DFT results

DFT-PBEsol predicts that Zn substituting for Al (next to 8 Al and 4 Nb) in Ti2NbAl5 [I4/mmm] (1 in 25) has a mean density of states in a window of roughly ±0.4 eV centred on E$_F$ of 0.592 states/eV per atom. HSE03 gives a neutral V-on-Mn antisite in V6MnRu [Amm2] (32-atom cell) a mean density of states in a window of roughly ±0.4 eV centred on E$_F$ of 0.797 states/eV per atom. PBEsol+SOC gives ScZnCrO$_4$ [Imma, orthorhombic] a computed largest E$_g$ near the Fermi energy of 1.467 eV and a computed energy gap between occupied and unoccupied states of 1.467 eV. MACE-MPA-0 (machine-learned potential) gives Zn5S4Se [I-4m2] a cell volume per atom of 20.9 Å^3/atom. r²SCAN+rVV10 predicts that Hf$_2$VS$_4$Se$_2$ [C2/m, monoclinic] (remark: doubtful: it includes the strain energy of another functional's geometry) has a heat of formation of -1.47 eV per atom. DFT-HSE06 predicts that a LiSb$_3$O$_4$Cl$_2$(110) slab [Amm2, orthorhombic] (t$_{film}$ = 5.6 Å) (remark: doubtful: the cell's symmetry or starting geometry may have kept it from a lower structure) has a surface energy per unit area of 0.33 J m-2. DFT-HSE06 predicts that a Pt-for-Ti substitution (PtTi) in TiS$_3$ [P2$_1$/m, monoclinic] (1 of 8 replaced) has a computed largest E$_g$ near the Fermi energy of 1.263 eV and a computed energy gap between occupied and unoccupied states of 1.263 eV. Experimentally, undoped TiS3 (P21/m) has a band gap of 1.07 eV (optical absorption). AM05 gives a Cu-for-Hf substitution (CuHf) in OII-HfO$_2$ (1 of 16 replaced) (remark: doubtful: the moment doesn't fit the electron count, so bands are partly filled on this k-mesh) a computed largest E$_g$ near the Fermi energy of 2.699 eV and a computed energy gap between occupied and unoccupied states of 0.000 eV. Experimentally, undoped HfO2 (phase not stated) has a band gap of 5.8 eV (approximate value). DFT-PBEsol predicts that a neutral vacant Cl site (VCl) (5-fold site) in Rb$_2$TaSCl$_5$ [I4mm, tetragonal] (36-site supercell, all Δμ = 0 relative to the elemental phases) has a defect formation energy of 2.42 eV. BEEF-vdW gives a Sn-for-Bi substitution (SnBi) in Pd$_3$Bi$_2$S$_2$ [I2$_1$3, cubic] (1 of 8 replaced) a mean density of states in a window of roughly ±0.4 eV centred on E$_F$ of 0.288 states/eV per atom. DFT-r2SCAN predicts that a Si-for-C substitution (SiC) in dolomite-type SrMgC$_2$O$_6$ (1 of 8 replaced) has a unit-cell edge length a of 4.953 angstrom, a unit cell dimension c of 16.45 angstrom, an average distance from the dopant site to its 3 nearest neighbors of 1.560 angstrom and a change in average atomic volume of 1.617 %. HISS gives a film with its surfaces parallel to the (10$\bar{1}$0) planes of BaCa$_3$Pd (thickness t ≈ 14 Å (ordered-cell indices), La substitution at the outermost Ba sites) an E$_{vac}$ − E$_F$ of 2.93 eV. vdW-DF2 predicts that a neutral vacant Al site (VAl) (4-fold site) in Ba$_2$Au$_2$Al$_6$Si$_3$ [I4mm, tetragonal] (26 atoms per supercell) has a mean density of states in a window of roughly ±0.4 eV centred on E$_F$ of 0.284 states/eV per atom. PBEsol+SOC predicts that a zinc-blende AlAs(110) slab [F$\bar{4}$3m, cubic] (t$_{film}$ = 8.0 Å) has a VBM depth below vacuum of 5.37 eV. Experimentally, AlAs (F-43m) has an ionisation energy of 6 eV. DFT-PBEsol predicts that a RuSeTe(001) slab [P2$_1$3, cubic] (t$_{film}$ = 12.3 Å) has a computed energy gap of 0.44 eV. DFT-r2SCAN gives a simple cubic Po(001) slab (t$_{film}$ = 9.9 Å) an E$_{vac}$ − E$_F$ of 4.33 eV. SCAN+rVV10 predicts that NbTeS [Cm, monoclinic] has a mean density of states in a window of roughly ±0.4 eV centred on E$_F$ of 0.817 states/eV per atom. DFT-r2SCAN gives a NbWMo(100) slab [C2/m, monoclinic] (t$_{film}$ = 7.8 Å) an E$_{vac}$ − E$_F$ of 3.97 eV. N12 gives a Re-for-Cr substitution (ReCr) in C15 NbCr$_2$ (1 of 16 replaced) a mean density of states in a window of roughly ±0.4 eV centred on E$_F$ of 1.182 states/eV per atom. DFT-HSE06 gives a neutral H interstitial in CsKSeF6 [P312] (27-atom cell) a computed largest E$_g$ near the Fermi energy of 5.055 eV, a computed energy gap between occupied and unoccupied states of 5.055 eV, a total spin magnetic moment of the cell of 1 Bohr magnetons and a largest on-site spin moment of 0.384 Bohr magnetons. DFT-HSE06 predicts that TaCrAlC [P63mc] has a computed energy gap of 0.00 eV. DFT-PBEsol gives CsNa$_2$H$_2$F [Immm, orthorhombic] a cell volume per atom of 18.3 Å^3/atom. r²SCAN+rVV10 gives the (100) surface of MnAg3Se4 [I-42m] (11.7 Å film) a mean density of states in a window of roughly ±0.2 eV centred on E$_F$ of 0.465 states/eV per atom, an electron spin polarization in an energy window around E$_F$ of 44.11 % and a largest on-site spin moment of 3.568 Bohr magnetons. HISS predicts that a neutral vacant O site (VO) (next to 1 Ni and 2 Pt) in a sheet of Pt$_3$NiO$_8$ (36 atoms per supercell) has a computed largest E$_g$ near the Fermi energy of 1.582 eV and a computed energy gap between occupied and unoccupied states of 1.582 eV. DFT-HSE06 gives Cd$_4$ZnSeTe$_4$ [I$\bar{4}$m2, tetragonal] a computed energy gap of 1.47 eV. DFT-HSE06 predicts that a Sc$_2$SbTe(11$\bar{2}$0) slab [P6$_3$/mmc, hexagonal] (t$_{film}$ = 8.2 Å) has a mean density of states in a window of roughly ±0.2 eV centred on E$_F$ of 0.540 states/eV per atom. DFT-PBEsol gives a neutral Hf antisite on the Ge site (HfGe) in Hf$_2$NbGe [P4/mmm, tetragonal] (32 atoms per supercell) a mean density of states in a window of roughly ±0.4 eV centred on E$_F$ of 0.780 states/eV per atom. DFT-PBEsol gives YAgAl4Ge2 [R-3m] a compression modulus of 84 GPa. DFT-r2SCAN predicts that ordered GaP$_{0.5}$Sb$_{0.5}$ [Pmc2$_1$, orthorhombic] has an elastic Debye temperature θ$_D$ of 335.7 K. DFT-PBEsol predicts that a La$_2$NiTiO$_6$(11$\bar{2}$0) slab [R$\bar{3}$, rhombohedral] (t$_{film}$ = 8.3 Å) (remark: not the ground state) has an electron affinity of 4.33 eV. DFT-PBEsol gives La substituting for Sm in SmTlS2 [R-3m] (1 in 7) a mean density of states in a window of roughly ±0.4 eV centred on E$_F$ of 1.533 states/eV per atom, an electron spin polarization in an energy window around E$_F$ of 93.38 %, a total spin magnetic moment of the cell of 30.21 Bohr magnetons and a largest on-site spin moment of 5.249 Bohr magnetons. r²SCAN+SOC gives an Al-for-Si substitution (AlSi) (next to 5 Ni and 4 Pt) in PtNi$_3$Si$_2$ [P4mm, tetragonal] (1 of 8 replaced) a mean density of states in a window of roughly ±0.4 eV centred on E$_F$ of 0.211 states/eV per atom.